First-principles data

(001)-oriented tetragonal AuO2 surface (space group I4_1/amd, no. 141), 4.7 Å thin film by GGA-PBE → computed bandgap 0.00 eV
willemite-II Si3N4 (space group I-43d), S substituting for N, 1 in 16 by DFT-LDA (remark: doubtful) → total magnetic moment per cell 0.000 μ_B, largest single-site spin moment (m_max) 0.000 μ_B
LiScS2 (space group P-6m2), (11-20) surface, 8.7 Å film by r2SCAN meta-GGA → electron affinity χ 3.37 eV
(001)-oriented rock-salt ScN surface, 11.3 Å thin film by r2SCAN+D3(BJ)-ATM → ionization energy 3.66 eV
2H-TaS2, free-standing 2D crystal, thickness 1 layer by GGA-PBEsol → work function φ 5.94 eV [experimental value: TaS2 (P63/mmc): work function = 5.6 eV]
orthorhombic Hf3CoRu2B3 (space group Amm2, no. 38) by GGA-PBEsol → mass density 12.44 g/cm^3, average nearest-neighbor distance 2.341 Å, a 3.191 Å, b-axis lattice constant 11.07 Å, c lattice constant 6.267 Å, mean bond length at the Ru site for 12-fold coordination 2.607 Å
(110)-oriented tetragonal Co2Cu surface (space group I4/mmm, no. 139), 9.0 Å thin film by GGA-PBE → work function φ 4.68 eV
(110)-oriented Ge-IV surface, slab thickness 9.8 Å, H-passivated by PW91 → density of electronic states g(E) within roughly 0.2 eV on either side of the Fermi level 0.024 states/eV per atom